DFT results

formula; space group; case; lab value; method; result
GeF₂; Pnma; +3% uniaxial strain along [010], other dimensions held; -; HSE06@PBE; computed smallest direct gap 5.622 eV
ordered PtGe₀.₅Si₀.₅; Pmn2₁; +2.4% shear strain between [001] and [100]; -; LDA; computed band gap 0.00 eV
Ag₂SiO₃; Cmcm; -; Ag2SiO3 (P212121): volume 13.35 Å³/atom (diffraction); SevenNet-l3i5 (machine-learned potential); volume 15.5 Å³/atom
BaMn2P2; P-3m1; -; -; WC; magnetic moment 0.72 μB/atom